DFT results

[HSE06@PBE] ordered Hg0.5Zn0.5S (P3m1), (11-20) facet, d_slab = 8.0 Å: ionization potential (IP) = 6.63 eV
[HSE06 hybrid DFT] zinc-blende aluminum phosphide, (1 1 0) facet, d_slab = 7.7 Å: ionization potential (IP) = 6.27 eV
[GGA-PBEsol] TiSiO4 (Cmmm), (100) surface, 12.5 Å film: ionization potential (IP) = 7.60 eV
[GGA-PBE] Si3H, sheet: ionization potential (IP) = 4.83 eV
[rSCAN] gallium antimonide (GaSb), (1 1 0) facet, d_slab = 13.0 Å: ionization potential (IP) = 4.73 eV [expt.: ionisation energy = 4.76 eV (single crystal, (110) face, photoelectric threshold)]
[GGA-PBE] Ga3Te2S, 2D form: ionization potential (IP) = 5.50 eV
[HSE06@PBE] BiSbTe3 (R3m), sheet, 2 layers (remark: doubtful): ionization potential (IP) = 4.92 eV
[revPBE] boron nitride (BN) (P-6m2), 2D form, 2 ML (remark: doubtful): ionization potential (IP) = 5.76 eV
[WC] InCu3O2 (indium copper oxide) (R-3m), (0001) facet, d_slab = 6.5 Å: ionization potential (IP) = 4.84 eV
[HSE06 hybrid DFT] SrZrO2 (strontium zirconium oxide) (R3m), (11-20) facet, d_slab = 7.3 Å (remark: doubtful): ionization potential (IP) = 2.67 eV
[PBE0@PBE] ZrPtS2Se2 (Pm), 2D form, 1L (remark: doubtful): ionization potential (IP) = 6.46 eV
[r2SCAN+D4] CaHBr (P4/nmm), sheet, 3 layers: ionization potential (IP) = 7.14 eV
[DFT-LDA] chromium sulfide bromide (CrSBr) (Pmmn), 2D form, 1L: ionization potential (IP) = 5.99 eV
[LDA+U] ordered SrZr0.5Ti0.5O3 (I4/m), (1 0 0) facet, d_slab = 5.6 Å: ionization potential (IP) = 5.34 eV
[GGA-PBEsol] TiSnO4 (Cmmm), (010) surface, 10.0 Å film: ionization potential (IP) = 7.18 eV
[DFT-LDA] cadmium telluride (CdTe), (1 1 0) facet, d_slab = 4.7 Å: ionization potential (IP) = 5.64 eV [expt.: ionisation energy = 5.78 eV ((110) face)]
[PBE+D3(BJ)] InAl2P3 (indium aluminum phosphide), slab cut parallel to the (010) plane, thickness ≈ 12 Å, indexed as {110} in the underlying cubic cell: ionization potential (IP) = 5.53 eV
[MS2] Cr2ICl2Br3, sheet: ionization potential (IP) = 6.79 eV
[GGA-PBE] Pt3S2Se4 (Cm), (0 1 0) facet, d_slab = 3.7 Å: ionization potential (IP) = 4.62 eV
[vdW-DF-C09] ordered AlP0.5As0.5 (P3m1), (11-20) facet, d_slab = 7.9 Å: ionization potential (IP) = 5.60 eV
[TPSS] lanthanum lutetium oxide (LaLuO3) (P2_1/m), (1 0 0) facet, d_slab = 11.9 Å: ionization potential (IP) = 5.21 eV
[GGA-PBEsol] MgSnO2 (P21/m), (010) surface, 5.3 Å film: ionization potential (IP) = 4.52 eV
[PBE0@PBE] alpha-germanium monosulfide, 2D form, 1L: ionization potential (IP) = 5.65 eV [expt.: GeS (orthorhombic layered, Pnma): ionisation energy = 5.74 eV (XPS)]
[DFT-LDA] SnPtS2Se2 (Pm), 2D form, 1L (remark: doubtful): ionization potential (IP) = 6.02 eV